[GW (G0W0@LDA)] rhombohedral BaTiO3, +1.6% strain applied along the [0001] axis: calculated minimum vertical band gap = 4.512 eV [experiment: unstrained BaTiO3 (tetragonal, P4mm): smallest direct gap 3.13 eV (single crystal, 298 K, from k^2 extrapolation, optical absorption edge)]
[r²SCAN] B1 NaBr: volume per atom = 26 Å^3/atom [experiment: volume 26.65 Å³/atom (305 K, diffraction)]
[r²SCAN] Cd2Cr2O5 (space group Ima2): largest atomic spin magnetic moment = 2.920 μ_B
[PBEsol] ScCuSTe (space group Pmm2): volume per atom = 21 Å^3/atom
[PBE] YSc2InN4 (space group R3m): E_f = -1.3 eV atom⁻¹
[vdW-DF-cx] wurtzite LiCl (remark: without LO-TO splitting): ω_max(Γ) = 357 1/cm [experiment: LiCl (Fm-3m): highest zone-centre phonon 201 cm⁻¹ (film, far-infrared transmission)]
[r²SCAN+rVV10] Cu2NiBi (space group Fm-3m): lowest optical phonon frequency at Γ (imaginary shown as negative) = 80.09 1/cm
[PBE] ordered PbZr0.5Hf0.5O3 (space group P4/mmm): lattice parameter along the a axis = 4.176 Å, c = 8.353 Å, theoretical density = 8.893 g/cm³, ⟨dNN⟩ = 2.258 Å
[PET-MAD-S 1.6 (machine-learned potential)] Cd2SSe (space group Pm), -1.5% uniaxial strain along [100], other dimensions held: E_strain = 1.471 meV per atom, stress along the uniaxial loading direction (positive for tension) = -1.164 GPa
[PET-OMat-S (machine-learned potential)] Co2NiAg (space group I4/mmm): E_f = 0.3 eV atom⁻¹
[r²SCAN] RbTl7Mn2O6 (space group C2/m): magnetic moment per atom = 0.0 Bohr magnetons per atom
[PBE] γ-Si3N4: static dielectric constant = 13 [experiment: Si3N4 (phase not stated): static permittivity 7.5 (300 K)]
[PET-OMAD-S (machine-learned potential)] YGaAlN3 (space group P21): ΔE vs. Cc order = 0.300 meV per atom
[PBE+U] SrCuVF6 (space group P-31c): lattice parameter along the a axis = 5.545 Å, c = 10.41 Å
[r²SCAN] PtPdGe2 (space group Pmc21): theoretical density = 11.37 g/cm³, ⟨dNN⟩ = 2.489 Å, lattice parameter along the a axis = 3.650 Å, cell parameter along the b axis = 6.203 Å, c = 5.762 Å, ⟨d⟩ from the Pt site to its 10 NNs = 2.748 Å
[PET-OMat-S (machine-learned potential)] CrAl2B2 (space group Imm2): E_f = 0.1 eV atom⁻¹
[WC] HfZrO4 (space group P-4m2), -2% biaxial strain in the (001) plane: calculated bandgap = 4.2 eV
[GFN1-xTB (tight binding)] ordered AlP0.75As0.25 (space group I-42m), biaxially strained by -0.5% in the (001) plane: E_strain = 0.329 meV per atom, average of the two in-plane principal stresses (tension taken as positive) = -0.502 GPa
[PBEsol] In2CS (space group P3m1), +1% biaxial strain in the (0001) plane: ε⊥ (normal to the (0001) plane) = -0.477 %
[LDA] GaS (space group Fm-3m): volume per atom = 17 Å^3/atom [experiment: GaS (P63/mmc): volume 21.57 Å³/atom (diffraction)]
[PBEsol] Pd3PtGe2Si2 (space group Pm): volume per atom = 15 Å^3/atom
[PBE] Hf3Ta2Nb2N7 (space group R3m): theoretical density = 12.55 g/cm³, ⟨dNN⟩ = 2.221 Å, lattice parameter along the a axis = 3.166 Å, c = 54.02 Å, ⟨d⟩ from the Hf site to its 6 NNs = 2.240 Å
[PBE] In3Al2BN6 (space group P31m), -0.5% uniaxial strain along [0001]: lattice parameter along the a axis = 5.632 Å, c = 5.362 Å, theoretical density = 5.561 g/cm³, ⟨dNN⟩ = 1.828 Å, d_min(Al–first shell) = 1.846 Å, longest center-to-vertex distance in the Al coordination polyhedron = 2.057 Å
[PBE] wurtzite SiGe (space group P63mc), started as wurtzite: theoretical density = 3.788 g/cm³, ⟨dNN⟩ = 2.425 Å, lattice parameter along the a axis = 3.953 Å, c = 6.527 Å, d_min(Si–any atom) = 2.425 Å